| compound | symmetry | system | functional | remark | result | experimental value |
|---|---|---|---|---|---|---|
| BaTaTe3 | #194 | - | DFT (PBEsol) | - | volume 30.9 Å³/atom | - |
| MgPb3 | #221 | - | DFT (PBE) | without LO-TO splitting | top optical phonon 109 cm-1 | - |
| MgSiAs2 | #33 | - | r2SCAN meta-GGA | - | calculated band gap 1.76 eV | MgSiAs2 (I-42d): optical gap = 1.83 eV (at an unstated temperature) |
| AgBiCl4 | - | nanosheet, +4% uniaxial strain along a shortest lattice vector | HSE06@PBE | - | calculated smallest direct gap 2.917 eV | - |